DFT results

crystal, space group, case, theory, remark, result, lab value
Rh1 Ti3, "Fm-3m, cubic", -, r²SCAN, "not the ground state; doubtful: the cells may be in different spin or electronic states, so their differences needn't come from the stated change", volume per atom 16 Å³ per atom, -
Mg2 S3 Se2 Zn3, "Cm, monoclinic", -, BLYP, -, excess enthalpy over a mechanical mixture of Cm Zn5S3Se2 and Cm Mg5S3Se2 17.77 meV atom⁻¹, -
Co2NiIn3, C2/m, -, HISS+SOC, -, density of states within about 0.2 eV of the Fermi energy 0.302 states/eV per atom, -
Ge1 K2 Mg1 Se4, "I-42m, tetragonal", "(110) biaxial strain, ε = +1.2%", r²SCAN, -, lowest zone-centre optic mode frequency (negative when imaginary) 77.68 cm⁻¹; ε∞ (isotropic average) 4.640; orientationally averaged refractive index in the long-wavelength limit 2.154, -
Al4 Ga1 Pt2 Si1, "P-6m2, hexagonal", -, PET-OMAD-S (machine-learned potential), -, E_f -0.4 eV atom⁻¹, -
Cu2 Ir1 Zn1, "I4/mmm, tetragonal", -, r²SCAN, -, volume per atom 13 Å³ per atom, -
C2 Ga1 Mo3, "P63/mmc, hexagonal", -, r²SCAN, -, density of states within about 0.4 eV of the Fermi energy 0.651 states/eV per atom, -
Os1 Pt5, "Cmmm, orthorhombic", -, r²SCAN, -, E_f 0.1 eV atom⁻¹, -
Al3 La1 Pd2, "P6/mmm, hexagonal", -, SCAN, -, calculated bandgap energy 0.0 eV, "band gap = 0 eV (a metal, no gap)"
B11 TiAu, -, +0.8% [001] uniaxial strain, r²SCAN, -, volume per atom 17 Å³ per atom, unstrained TiAu (Pm-3m): volume = 17.23 Å³/atom (diffraction)
Cd1 Co1 Mg2 Zn2, "C2/m, monoclinic", -, DFT-LDA, -, density of states within about 0.2 eV of the Fermi energy 0.579 states/eV per atom; largest on-site spin moment 0.029 μB, -
Hf2ZrTe3S2Se, Cm, -, DFT-LDA, -, calculated bandgap energy 0.0 eV, -
AuCuGa2O4, P-6m2, -, HSE, -, calculated bandgap energy 1.5 eV, -
Br3 In1 K1 Tl1, "Imm2, orthorhombic", -, GGA-PBEsol, -, ε∞ (isotropic average) 4.628; orientationally averaged refractive index in the long-wavelength limit 2.151, -
Cd1 Se2 Te2 Zn3, "R3m, rhombohedral", -, PET-OMat-S (machine-learned potential), -, c44 16.72 GPa; polycrystalline Poisson's ratio ν (Hill average) 0.307; vL (polycrystal) 3.607 km s⁻¹; vt (polycrystal) 1.903 km s⁻¹; θD from elastic constants 208.2 K, -
Cu1 Si2 Zr1, "P4/nmm, tetragonal", -, mBEEF, -, E_f -0.5 eV atom⁻¹, -
Al4 As5 Sc1, "I-4, tetragonal", -, GGA-PBEsol, -, θD from elastic constants 297.9 K, -
O6 S1 Sb2, "C2/c, monoclinic", -, MACE-MPA-0+D3(BJ) (machine-learned potential), without LO-TO splitting, highest Γ-point phonon frequency 1103 cm⁻¹, -
Al2 Co6 In1 Zr3, "Immm, orthorhombic", -, GGA-PBEsol, -, E_f -0.5 eV atom⁻¹, -
orthorhombic CuGeO3, Pmma, -, r2SCAN+D3(BJ), not the ground state, volume per atom 12 Å³ per atom, volume = 11.98 Å³/atom (diffraction)
Ga1 In1 Sb2, "Pmm2, orthorhombic", -, DFT-LDA, -, lowest zone-centre optic mode frequency (negative when imaginary) 30.97 cm⁻¹, -
Mo2 Si3 V1, "Amm2, orthorhombic", -, r²SCAN, -, density of states within about 0.2 eV of the Fermi energy 0.514 states/eV per atom, -
C1 N4 Si2, "Aea2, orthorhombic", -1.2% [100] uniaxial strain, HSE, -, lowest zone-centre optic mode frequency (negative when imaginary) 102.5 cm⁻¹, -
Au1 B2 Ir2 Sc1, "Cmmm, orthorhombic", -, r²SCAN, -, volume per atom 14 Å³ per atom, -